First-principles data

Q: What does DFT (r2SCAN) give for N on the O site (N_O) (site 1 of 5) in ordered W0.75Mo0.25O3 (Amm2) (substituted fraction x = 1/24)?
A: The calculated largest energy gap near the Fermi level is 0.788 eV and the calculated HOMO-LUMO gap is 0.000 eV.

Experimentally, undoped Ag1 Cu1 S1 (room-temperature orthorhombic (beta), Cmc21) has a band gap of 0.9 eV (optical diffuse reflectance).
Task: estimate the HSEsol result for a neutral S-on-Ag antisite defect (S_Ag) in Ag1 Cu1 S1 (Cmcm) (24 atoms/cell) (remark: doubtful).
Answer: calculated largest energy gap near the Fermi level 0.472 eV, cell spin magnetic moment 0.000 Bohr magnetons and largest local spin magnetic moment μ_spin 0.000 Bohr magnetons

Q: What does PBE+D3(BJ) give for Al4Te2SeS (P3m1)?
A: The calculated largest energy gap near the Fermi level is 0.869 eV and the calculated HOMO-LUMO gap is 0.869 eV.

Q: What does DFT (LDA) give for Ti substituting for Hf in HfZr2S6 (P-3m1) (1 in 4)?
A: The calculated largest energy gap near the Fermi level is 0.600 eV and the calculated HOMO-LUMO gap is 0.600 eV.

Q: What does HSEsol give for Sr substituting for La in LaLuO2S (P3m1) (under +1.5% of biaxial strain in the (0001) plane (on the ordered crystal's own axes), 1 in 7)?
A: The calculated largest energy gap near the Fermi level is 3.141 eV, the calculated HOMO-LUMO gap is 0.000 eV, the cell spin magnetic moment is 1 Bohr magnetons and the largest local spin magnetic moment μ_spin is 0.228 Bohr magnetons.

When Bi1 Sb3 Te6 (alloy, R-3m) is measured, the band gap is 0.17 eV (FTIR absorption edge).
Task: estimate the PBE0 result for Bi1 Sb3 Te6 (P1).
Answer: calculated largest energy gap near the Fermi level 1.193 eV and calculated HOMO-LUMO gap 1.193 eV

As measured, CdSe (F-43m) has a band gap of 1.7 eV (zincblende, 300 K).
Task: estimate the HSE06@PBE result for zinc-blende CdSe (F-43m).
Answer: calculated largest energy gap near the Fermi level 1.312 eV and calculated HOMO-LUMO gap 1.312 eV

Task: estimate the PBEsol+D3(BJ) result for a neutral As-on-Al antisite defect (As_Al) (next to 1 As and 3 P) in ordered AlP0.5As0.5 (P3m1) (32 atoms/cell).
Answer: calculated largest energy gap near the Fermi level 0.262 eV and calculated HOMO-LUMO gap 0.262 eV